Calculated properties

| formula | space group | case | method | remark | result | observed |
|---|---|---|---|---|---|---|
| VZn3 | Pm-3m | spin-restricted | DFT (r2SCAN) | - | ρ 7.59 g cm⁻³; cohesive energy (E_coh) 2.35 eV atom⁻¹; D(EF) 0.45 per eV per atom | - |
| CuZnVO4 | I2_12_12_1 | (101) slab | r2SCAN+U+rVV10 | - | surface energy 0.80 J/m2 | - |
| MnFeF6 | P-1 | - | r2SCAN+U | - | ρ 3.76 g cm⁻³; formation energy with respect to competing phases 22 meV per atom | - |
| CaMnBeP2 | P2_1/c | (12-1) slab | DFT (r2SCAN) | - | surface energy 0.65 J/m2 | - |
| CuH | P6_3mc | - | hybrid DFT (HSE06) | - | theoretical bandgap 1.49 eV | - |
| Co8Ni15B6 | Fm-3m | - | DFT (r2SCAN) | - | ρ 8.52 g cm⁻³; formation energy with respect to competing phases 71 meV per atom; cohesive energy (E_coh) 5.11 eV atom⁻¹; D(EF) 0.80 per eV per atom | - |
| DyMnSi | Pnma | - | DFT (r2SCAN) | 4f moments left out | maximum atomic magnetic moment μ_max 3.62 μB; magnetization 0.00 T; magnitude of the spin polarisation P at the Fermi energy 0.00 %; E(lowest non-FM order) − E(FM) -132 meV per magnetic atom | ordered moment 9.1 μB (for Dy, give or take 0.2, at 2 K, by neutron diffraction, on a powder) |
| Bi2SnO4 | P-1 | - | r2SCAN+rVV10 | - | net magnetic moment μ 0.00 μB per atom | - |